formula, symmetry, system, expt., functional, remark, cell volume per atom [Å³/atom]
Pb2AlTaO6, Fm-3m, at 4.5 GPa, -, GGA-PBEsol, -, 11.7
orthorhombic Ni2PtFe, F222, -, -, HSE06 hybrid DFT, -, 12.7
orthorhombic In3Cd2NaBa6, Immm, (010)-plane biaxial strain: +1%, -, r2SCAN meta-GGA, -, 39.8
tetragonal Ta2ZrTiGe2, I4mm, -, -, r2SCAN meta-GGA, -, 17.9
CuBiIn4, P4/mmm, -, -, HSE06 hybrid DFT, -, 26.7
wurtzite-derived Mg2SbN3, -, -, -, PBEsol+D3(BJ), -, 13.2
wurtzite CdSe, P63mc, -, volume = 28.05 Å³/atom (diffraction), HISS, -, 28.5
AuCu2VSe4, P-42m, -, -, BLYP, -, 27.0
tetragonal Co2LaB2, I4/mmm, (001)-plane biaxial strain: -2%, -, HSE06 hybrid DFT, -, 12.7
monoclinic AcLaLi4K2As4, C2/m, -, -, PET-MAD-S 1.6 (machine-learned potential), -, 25.2
rhombohedral GaCuPdLa, R3m, -, -, GGA-PBEsol, -, 19.6
orthorhombic ordered Mo0.5W0.5Ge2, Cmmm, at 6 gigapascals, -, SCAN+rVV10, -, 14.3
rhombohedral In6Au2AgNi3, R-3, (0001)-plane biaxial strain: +3%, -, r2SCAN meta-GGA, -, 20.5
tetragonal Al4AsTe3, I4/mmm, -, -, HSE06 hybrid DFT, -, 22.9
orthorhombic AuTa4, Fmmm, (010)-plane biaxial strain: -2%, -, EAM (force field), doubtful: it relaxed to a cell whose proportions differ from the given one's by over 8%, 17.8
tetragonal Al2Sr3S6, I4/mmm, -, -, GGA-PBEsol, -, 22.7
rhombohedral Al2B3P4Sb, R3m, -, -, DFT-LDA, -, 15.9
face-centered cubic aluminum, -, [111] axis strained uniaxially by -3.6%, unstrained Al (Fm-3m): volume = 16.60 Å³/atom (diffraction), PET-OMat-S (machine-learned potential), -, 16.2
VIr3, Pm-3m, at 3 GPa, VIr3 (Pm-3m) at ambient pressure: volume = 13.83 Å³/atom (diffraction), CHGNet 0.3.0 (machine-learned potential), -, 14.0
rhombohedral GaNb2P, R-3m, -, -, OFR2, -, 16.8
orthorhombic VMoC, Cmmm, -, -, r2SCAN meta-GGA, -, 11.8
CdMgSTe, Pmm2, -0.75% biaxial strain in the (100) plane, -, TM, -, 28.1
tetragonal AlIn2NSb2, I-4m2, -, -, HSE06 hybrid DFT, -, 25.4
tetragonal ZnCdCu2O4, I-42m, -, -, GGA-PBEsol, -, 11.0